Calculated properties

hybrid DFT (HSE06) gives face-centered cubic gold (-1.5% axial strain in the [001] direction) a volume of 18 Å³ per atom. As measured, unstrained Au (Fm-3m) has a volume of 16.96 Å³/atom (diffraction).
DFT-PBEsol gives As1 Ga4 P1 Sb2 (P-4m2) a volume of 25 Å³ per atom.
PET-OMat-S (machine-learned potential) gives Ba2BiTaO6 (C2/m) (-2% uniaxial strain along [001]) a volume of 16 Å³ per atom.
HSE12 gives TiNbAl4 (Amm2) a volume of 16 Å³ per atom.
MACE-MPA-0 (machine-learned potential) predicts that Ba2MgInZn2Ga4 (C222) has a volume of 24 Å³ per atom.
PET-MAD-S 1.6 (machine-learned potential) predicts that Cu1 N1 Pd1 Sr2 (P4/mmm) has a volume of 21 Å³ per atom.
hybrid DFT (HSE06) predicts that Ag1 Ge1 V1 (P4/nmm) has a volume of 16 Å³ per atom.
DFT-PBEsol predicts that As1 Ni5 (Cmmm) has a volume of 11 Å³ per atom.
DFT (r2SCAN) gives NaCuS (P63/mmc) a volume of 18 Å³ per atom.
PET-OMat-S (machine-learned potential) predicts that magnesium metastannate (P2_1/m) has a volume of 14 Å³ per atom.
DFT (r2SCAN) predicts that Mg4 Sn1 Te5 (Immm) has a volume of 28 Å³ per atom.
DFT (r2SCAN) gives Au1 Li1 Mg1 Se2 (Pccm) a volume of 23 Å³ per atom.
DFT (r2SCAN) gives GaB3N4 (P-43m) a volume of 7 Å³ per atom.
DFT-PBEsol gives ScY3Ag2 (P4/mmm) a volume of 25 Å³ per atom.
SCAN+rVV10 gives LaSc3S4 (Pm-3m) (+1.5% biaxial strain in the (001) plane) a volume of 20 Å³ per atom.
r²SCAN+rVV10 predicts that Fe2 Ni1 Pt5 (I4/mmm) (ε_biax = -2.4% in the (001) plane) has a volume of 14 Å³ per atom.
PET-OMAD-S (machine-learned potential) gives Cd2 S4 Te1 Zn3 (R3m) a volume of 23 Å³ per atom.
GFN1-xTB (tight binding) predicts that Co1 Ni3 Si8 (Pm-3m) (-2.25% axial strain in the [110] direction) has a volume of 14 Å³ per atom.
DFT-PBEsol predicts that BaMgAu2Sn (I-4m2) has a volume of 25 Å³ per atom.
DFT-PBEsol gives Ta2Ti3Mn (R-3m) a volume of 16 Å³ per atom.
vdW-DF2 predicts that Mo1 Nb1 W8 (P-1) has a volume of 17 Å³ per atom.
DFT-PBEsol predicts that Gd2CoIr5Pt4 (Immm) has a volume of 17 Å³ per atom.
DFT (r2SCAN) predicts that C1 Ge1 Si6 Sn4 (C2) has a volume of 23 Å³ per atom.
BEEF-vdW gives Cs2Pb2I4ClBr (Amm2) a volume of 48 Å³ per atom.
rVV10 gives Cl6 Mo1 (R-3) (8 GPa) a volume of 20 Å³ per atom.
r²SCAN+D3(BJ) gives Cu2 I4 Zn1 (I-42m) a volume of 30 Å³ per atom.
HISS+SOC predicts that Au2 Sb1 Si1 (R3m) has a volume of 20 Å³ per atom.
HISS gives zinc-blende manganese mononitride a volume of 10 Å³ per atom.
hybrid DFT (HSE06) predicts that Co1 Ni2 Pt6 Zn3 (C2/m) (remark: doubtful) has a volume of 14 Å³ per atom.
rSCAN gives tetragonal molybdenum digermanide a volume of 15 Å³ per atom. As measured, MoGe2 (Pnma) has a volume of 15.65 Å³/atom (diffraction).
r²SCAN-L predicts that As3 Be4 Na4 P1 (I4mm) has a volume of 17 Å³ per atom.
PET-OMat-S+D3(BJ) (machine-learned potential) predicts that Ba3 Hf1 O9 Ti1 Zr1 (P3m1) (ε_biax = -1% in the (0001) plane) has a volume of 14 Å³ per atom.